DFT results

According to r2SCAN, C [Fd-3m] has a V/N of 5.6 Å^3/atom. In experiments on C (Fd-3m), the volume is 5.67 Å³/atom (diffraction).
At the PBE level, triclinic AuGd3O6 [P-1, triclinic] shows a V/N of 14.4 Å^3/atom. Experiment gives AuGd3O6 (P-1) a volume of 14.15 Å³/atom (diffraction).
At the r2SCAN+D4 level, triclinic C5H4O2S2 [P-1, triclinic] shows a V/N of 12.1 Å^3/atom.
According to r2SCAN, trigonal Li2CuC3N3 [P3m1, trigonal] has a V/N of 13.0 Å^3/atom.
According to PBE, double perovskite Ba2YSbO6 [Fm-3m] has a V/N of 15.4 Å^3/atom.
At the PBE level, Li2Ca5Ag [P4/mmm] shows a V/N of 32.3 Å^3/atom.
According to r2SCAN, Li5Mg3N4 [P-43m] has a V/N of 10.1 Å^3/atom.
At the r2SCAN level, cubic InMgLi2 [Fm-3m, cubic] shows a V/N of 18.6 Å^3/atom.
According to r2SCAN, rhombohedral Cd3Mg2Te5 [R3m, rhombohedral] has a V/N of 34.7 Å^3/atom.
At the r2SCAN level, cubic HfCu3LiSe4 [P-43m, cubic] shows a V/N of 21.6 Å^3/atom.
At the r2SCAN+U level, LiCrGeO4 [Cmcm] shows a V/N of 10.0 Å^3/atom.
At the r2SCAN level, rhombohedral Mo2VC2 [R-3m, rhombohedral] shows a V/N of 11.0 Å^3/atom.
At the r2SCAN level, MnCu4Sn [F-43m] shows a V/N of 13.8 Å^3/atom.
According to r2SCAN, monoclinic BiCsSI2 [P21/m, monoclinic] has a V/N of 42.1 Å^3/atom.
At the PBE level, orthorhombic indium zinc sulfide [Imma, orthorhombic] shows a V/N of 22.0 Å^3/atom. Experimentally, ZnIn2S4 (R3m) has a volume of 22.90 Å³/atom (diffraction).
At the r2SCAN+U level, triclinic HfCoF6 [P-1, triclinic] shows a V/N of 11.2 Å^3/atom.
At the PBE level, rhombohedral TlAu3K2 [R-3m, rhombohedral] shows a V/N of 26.6 Å^3/atom.
According to PBE, LiMgPS4 [I-4] has a V/N of 23.3 Å^3/atom.
According to r2SCAN, orthorhombic AlLa2Ca [Cmcm, orthorhombic] has a V/N of 31.2 Å^3/atom.
According to r2SCAN+rVV10, AmBO3 [Pnma] has a V/N of 11.5 Å^3/atom.
At the r2SCAN+rVV10 level, UO2Cl [C2/m] shows a V/N of 19.1 Å^3/atom.
At the r2SCAN level, orthorhombic Ga4PtY [Cmcm, orthorhombic] shows a V/N of 18.1 Å^3/atom.
At the r2SCAN+U+rVV10 level, monoclinic Fe(OH)3·H2O [Pc, monoclinic] shows a V/N of 7.4 Å^3/atom.
At the r2SCAN+rVV10 level, trigonal CdPbTl2Se4 [P3m1, trigonal] shows a V/N of 30.3 Å^3/atom.
At the PBE level, hexagonal CoCs3I5 [P63, hexagonal] shows a V/N of 53.8 Å^3/atom. Measurements on CoCs3I5 (Pnma) find a volume of 47.30 Å³/atom (diffraction).
According to r2SCAN, hexagonal AgGdGe [P63mc, hexagonal] has a V/N of 21.5 Å^3/atom. In experiments on AgGdGe (P-62m), the volume is 20.92 Å³/atom (diffraction).
According to r2SCAN+rVV10, CsLaCd2S4 [R-3m] has a V/N of 28.6 Å^3/atom.
According to r2SCAN+rVV10, orthorhombic CrNaCl3 [Pnma, orthorhombic] has a V/N of 21.1 Å^3/atom.
At the r2SCAN+rVV10 level, orthorhombic KHgC2N2I [Cmcm, orthorhombic] shows a V/N of 23.9 Å^3/atom.
At the r2SCAN+D3 level, trigonal Ta3SeI7 [P3m1, trigonal] shows a V/N of 31.0 Å^3/atom.
According to HSE06, cubic FeAgCs2F6 [Fm-3m, cubic] has a V/N of 17.9 Å^3/atom.
At the r2SCAN level, orthorhombic TaSr2N3 [Cmc21, orthorhombic] shows a V/N of 18.8 Å^3/atom. Experimentally, TaSr2N3 (C2/c) has a volume of 17.68 Å³/atom (diffraction).